Computed values

trigonal PtCo in P-3m1, ε_biax = +1% in the (0001) plane; MS0; density of states within about 0.2 eV of the Fermi level 0.590 states/eV per atom; mean Fermi velocity 5.639 10⁵ m/s; spin polarisation near the Fermi level -37.15 %; largest spin moment on one atom 2.100 μB [lab value: unstrained PtCo (CuAuI type, P4/mmm): ordered moment 1.6 μB (for Co, atomically ordered)]
cubic Cu7Ag in Fm-3m; hybrid DFT (HSE06); density of states within about 0.2 eV of the Fermi level 0.232 states/eV per atom
orthorhombic SnRb2Sb2 in Ibam; BEEF-vdW; energy of formation -0.37 eV per atom
orthorhombic InPd4Au in Cmmm; HSEsol; volume 15.6 Å³ per atom
cubic AlZr7N2 in Fm-3m; revTPSS (remark: doubtful: it includes the strain energy of another functional's geometry); energy of formation -0.85 eV per atom
alpha-KrF2; rev-vdW-DF2; mean electron mass 1.07 electron masses
L12 Pb3U; PBEsol+SOC (remark: not the ground state; doubtful); net moment 0.44 μB per atom
SrCaPt6In4 in P6/mmm; PET-MAD-S 1.6 (machine-learned potential); shear modulus (Hill average) 51.69 GPa; Young's modulus (Hill average) 134.8 GPa; elastic constant C11 165.6 GPa; elastic constant C12 65.57 GPa; elastic constant C13 87.60 GPa; elastic constant C33 243.0 GPa
InV4NiSe8 in F-43m; DFT (r2SCAN) (remark: doubtful); energy of formation -0.85 eV per atom
trigonal Be2Cd2SeTe3 in P3m1; hybrid DFT (HSE06); volume 27.0 Å³ per atom
orthorhombic NiSrF4 in Cmcm; DFT (PBEsol); energy of formation -2.74 eV per atom
orthorhombic Al4Ga2ScP7 in Imm2; hybrid DFT (HSE06); computed smallest direct gap 2.111 eV
monoclinic Ag3Ca2BaO6 in C2/m; SOGGA; energy of formation -1.49 eV per atom
ZnTe; hybrid DFT (HSE06); volume 29.0 Å³ per atom [lab value: volume 28.22 Å³/atom (diffraction)]
monoclinic In2Ru8NbSc5 in P2/m; DFT (r2SCAN); bulk modulus 171 GPa
Fe4Co3Ni in I4/mmm; DFT (r2SCAN); net moment 2.28 μB per atom
rhombohedral Ti3Te4 in R-3m; r²SCAN+rVV10; density of states within about 0.2 eV of the Fermi level 0.811 states/eV per atom
monoclinic Zn3Pb3S2Se4 in Cm; DFT (PBEsol); hole mass (harmonic mean over directions) 0.640 m_e
tetragonal Ga2Al4IrCe in P4/mmm, under an applied pressure of 1.5 GPa; DFT (PBEsol); density of states within about 0.2 eV of the Fermi level 0.872 states/eV per atom
rhombohedral KClF6 in R-3m; DFT (PBEsol); elastic constant C44 -1.25 GPa
NiCuAl2 in Imm2; MS-PBEl; density of states within about 0.2 eV of the Fermi level 0.381 states/eV per atom; mean Fermi velocity 6.732 10⁵ m/s
rhombohedral NiBiO3 in R3c; mBJ; computed band gap 0.00 eV [lab value: NiBiO3 (triclinic distorted perovskite, P-1): band gap 1.1 eV (powder, soft X-ray emission and absorption)]
tetragonal Ni4CoY2Si3 in P-4m2; DFT (r2SCAN); lattice constant a 3.936 Å; lattice constant c 9.487 Å; density 6.278 g/cm³; mean distance to the nearest neighbour 2.449 Å; shortest distance from Y to its first shell of neighbours 3.008 Å; longest distance from Y to its first shell of neighbours 3.093 Å
monoclinic Bi2Ag2NaRb3 in Pm; PET-OMat-S (machine-learned potential); bulk modulus 12 GPa
trigonal Cd3Sn3SSe5 in P3m1; DFT (r2SCAN); mean electron mass 0.98 electron masses
trigonal MnHgMg2Te4 in P3m1; WC (remark: not the ground state); net moment 0.62 μB per atom
hexagonal Sc4GaC2Bi in P-6m2, at the lattice parameters of Sc4GaC2Sb; BEEF-vdW; density of states within about 0.2 eV of the Fermi level 0.351 states/eV per atom
tetragonal Pd3Co in P4/nmm; DFT (PBEsol); volume 13.6 Å³ per atom
monoclinic Pb3S2Te in C2/m, C2/m atomic arrangement; hybrid DFT (HSE06); energy of formation -0.49 eV per atom
YCoGe in P63/mmc; hybrid DFT (HSE06); computed band gap 0.00 eV [lab value: YCoGe (Pnma): band gap 0 eV (a metal, no gap)]
monoclinic CuAuO in P21/m, ε_biax = -1% in the (100) plane; hybrid DFT (HSE06); longest distance from O to its first shell of neighbours 2.057 Å
orthorhombic Pt9Pd3Sc2Mg2 in Fmm2; PET-OMAD-S (machine-learned potential); bulk modulus 198 GPa